Ba2 Bi1 O6 Ta1 (space group R-3, rhombohedral), shear strain of +3.6% between the [1-100] and [0001] directions; GLLB-SC; computed band gap 4.36 eV [experiment: Ba2 Bi1 O6 Ta1 (R-3): band gap = 3.2 eV (film, 40 nm, optical absorption)]
Hf2BAs (space group Cmcm); PET-OMAD-S (machine-learned potential); lowest zone-center optical phonon frequency (negative if imaginary) 59.26 cm-1
Al2CuAgO4 (space group P-6m2); RPA@r²SCAN; heat of formation -2.29 eV per atom
Mg2 O5 Sc2 (space group P6_3/mmc, hexagonal); SevenNet-l3i5 (machine-learned potential); GH 54.76 GPa; Hill Young's modulus EH 145.3 GPa; C11 232.7 GPa; C12 143.5 GPa; C13 72.34 GPa; C33 229.0 GPa
Pd4 S1 (space group P-42_1c, tetragonal); mBEEF; mean density of states in a window of roughly ±0.4 eV centred on EF 0.552 states/eV per atom
Cu1 Mo1 Nb1 Ti1 (space group Pmmm, orthorhombic); r2SCAN; mean density of states in a window of roughly ±0.4 eV centred on EF 0.834 states/eV per atom
Al1 Os1 Ru1 Zr1 (space group F-43m, cubic); r2SCAN; average volume per atom 15.5 Å³ per atom
Al1 Ga2 P1 Se3 (space group Cm, monoclinic), lattice parameters set to Ga2AlAsSe3 values; LAK; hole effective mass mh* harmonically averaged over directions 0.955 m_0
YLuAu6 (space group Pmm2), +0.75% uniaxial strain along [001]; HSE06; mean density of states in a window of roughly ±0.2 eV centred on EF 0.291 states/eV per atom; elastic strain energy 0.434 meV atom⁻¹; stress along the uniaxial loading direction (positive for tension) 0.814 GPa
TaPt3 (space group Pm-3m); MS2; average volume per atom 15.3 Å³ per atom [experiment: TaPt3 (Pmmn): volume = 15.39 Å³/atom (diffraction)]
Mg2 Se3 Ta1 (space group P-3m1, trigonal); HSE06; mean density of states in a window of roughly ±0.2 eV centred on EF 0.256 states/eV per atom
Al1 O4 P1 (space group P6_422, hexagonal), biaxially strained by +2% in the (0001) plane; PBEsol; computed band gap 5.41 eV [experiment: unstrained Al1 O4 P1 (phase not stated): optical gap = 8.1 eV]
C3 La2 W2 (space group C2/m, monoclinic); SevenNet-l3i5 (machine-learned potential); GH 39.03 GPa; Hill Young's modulus EH 105.8 GPa; Poisson's ratio (Voigt–Reuss–Hill average) 0.355; vL (polycrystal) 4.309 km s⁻¹; transverse elastic wave velocity in the polycrystal 2.043 km s⁻¹; ΘD (elastic) 264.7 K
Pt5 W1 (space group P4/mmm, tetragonal), at p = 15 GPa; vdW-DF3-opt1; computed band gap 0.00 eV
Co3Au3Sn2 (space group Pm), +2% uniaxial strain along [010]; r2SCAN; mean density of states in a window of roughly ±0.4 eV centred on EF 0.557 states/eV per atom; maximum site-projected spin moment 1.709 μB
Ga2 Mg1 Pd5 (space group I4/mmm, tetragonal); HISS; mean density of states in a window of roughly ±0.2 eV centred on EF 0.275 states/eV per atom
Cd1 N1 Rh1 Sr2 (space group P4/mmm, tetragonal); vdW-DF-cx; mean density of states in a window of roughly ±0.2 eV centred on EF 0.398 states/eV per atom
Ag2 Cd1 Se2 Si1 Te2 (space group Pc, monoclinic); sX-LDA; computed band gap 0.72 eV
As1 Ta1 Te1 (space group P4/nmm, tetragonal); SCAN; mean density of states in a window of roughly ±0.2 eV centred on EF 0.596 states/eV per atom
Al5 As2 B1 N1 P3 (space group Pm, monoclinic); r2SCAN; computed minimum direct band gap 0.319 eV
Au1 Ga1 Hg2 Te4 (space group I-4, tetragonal); PBEsol; crystal density 7.650 g/cc; mean NN distance 2.702 Å; a-axis length 6.364 Å; cell length c 12.63 Å; mean Au-site bond distance (CN = 4) 2.696 Å
Pb5SnS5Te (space group P3m1), -1% biaxial strain in the (0001) plane; r²SCAN+rVV10; average volume per atom 28.0 Å³ per atom
Ti4Pd4AgAu3 (space group Imm2); r2SCAN; mean density of states in a window of roughly ±0.4 eV centred on EF 0.443 states/eV per atom
Cu2ZnGeTe4 (space group I-42m), +0.5% biaxial strain in the (110) plane; N12; elastic strain energy 0.265 meV atom⁻¹; avg. in-plane stress (+ = tension) 0.470 GPa